We ran hybrid DFT (HSE06) on the point defect Ge_Sb in ZrSbSe [No. 12] (substitution level 1/10) and found that its density of states within about 0.4 eV of the Fermi level is 0.172 states/eV per atom.
We ran optPBE-vdW on Ta₃ZrSi₄C₈ [No. 1] and found that its density of states within about 0.4 eV of the Fermi level is 0.301 states/eV per atom.
We ran DFT (PBEsol) on the point defect Ir_Pt (next to 6 Pt and 6 Rh) in Pt₇Rh₅ [No. 12] (substitution level 1/21) and found that its density of states within about 0.4 eV of the Fermi level is 1.537 states/eV per atom.
When the point defect Ta_Fe in FeAl (iron monoaluminide) [No. 221] (substitution level 1/16) is calculated with DFT (PBEsol), the density of states within about 0.4 eV of the Fermi level is 1.135 states/eV per atom, the spin polarisation near the Fermi level is -40.88 %, the net spin moment of the cell is 6.184 μB and the largest spin moment on one atom is 0.560 μB.
We ran hybrid DFT (HSE06) on a neutral Cu vacancy in ScCu2Al3 [P6/mmm] (36-atom cell) and found that its density of states within about 0.4 eV of the Fermi level is 0.242 states/eV per atom.
When WSnS2Se2 [P-6m2] is calculated with r²SCAN+D3(BJ), the density of states within about 0.4 eV of the Fermi level is 0.278 states/eV per atom.
When the point defect S_N (next to 3 V and 3 Zr) in VTi₂Zr₂N₅ [No. 160] (substitution level 1/20) is calculated with DFT-LDA, the density of states within about 0.4 eV of the Fermi level is 0.426 states/eV per atom.
We ran DFT (PBEsol) on Si substituting for Ga in YPt4GaAl2 [R-3m] (1 in 4) and found that its density of states within about 0.4 eV of the Fermi level is 0.257 states/eV per atom.
When AlIn₂Hf₉ [No. 123] is calculated with AM05, the density of states within about 0.4 eV of the Fermi level is 0.844 states/eV per atom.
We ran HSE03 on CuI₃ [No. 2] and found that its density of states within about 0.4 eV of the Fermi level is 0.455 states/eV per atom.
In the lab, Fe3Ge (Pm-3m) shows an ordered moment of 2.2 μB (for Fe, by magnetisation measurements). When L12 Fe₃Ge is calculated with DFT-LDA, the density of states within about 0.4 eV of the Fermi level is 1.109 states/eV per atom, the spin polarisation near the Fermi level is -49.05 % and the largest spin moment on one atom is 1.927 μB.
We ran r²SCAN+SOC on the point defect Mgᵢ⁰ in Al₃Mg₉Ba [No. 2] (26 atoms/cell) and found that its density of states within about 0.4 eV of the Fermi level is 0.357 states/eV per atom.
We ran rVV10 on tin-site rhenium in CuAl2-type Sn2Fe (on 1 of 16 sublattice sites) (remark: not the ground state) and found that its density of states within about 0.4 eV of the Fermi level is 0.679 states/eV per atom, its spin polarisation near the Fermi level is -19.66 %, its net spin moment of the cell is 11.75 μB and its largest spin moment on one atom is 1.540 μB.
When Ti3TaPt2Al6 [Imm2] is calculated with r²SCAN+rVV10+SOC, the density of states within about 0.4 eV of the Fermi level is 0.577 states/eV per atom.
We ran DFT-LDA on the point defect Pb_Zr (8-fold site) in Zr₅Ge₃O [No. 162] (substitution level 1/30) and found that its density of states within about 0.4 eV of the Fermi level is 0.493 states/eV per atom.
When Al₂CuNi [No. 225] is calculated with DFT (r2SCAN), the density of states within about 0.4 eV of the Fermi level is 0.221 states/eV per atom.